Simulation summary

[Boltzmann equation in r²SCAN] rutile GeO2 (P42/mnm), temperature: 300, grain: 20: average lattice thermal conductivity at 300 K from the Boltzmann transport equation with r2SCAN = 46.75 W/mK, lowest directional κL at 300 K (r2SCAN, phonon BTE) = 39.01 W/mK, ratio of maximum to minimum directional lattice thermal conductivity at 300 K from the Boltzmann transport equation with the r2SCAN functional = 1.60, ⟨Γ/ω⟩ (phonon BTE, r2SCAN, 300 K) = 0.86 %, off-diagonal share of the lattice thermal conductivity at 300 K from r2SCAN Boltzmann transport = 0.56 %, direction-averaged κL (r2SCAN, 300 K, 20 nm grains) = 14.4 W/mK [measured: GeO2 (P42/mnm): thermal conductivity 52.9 W/(m K) (film, 1100 nm, along c, 300 K, time-domain thermoreflectance)]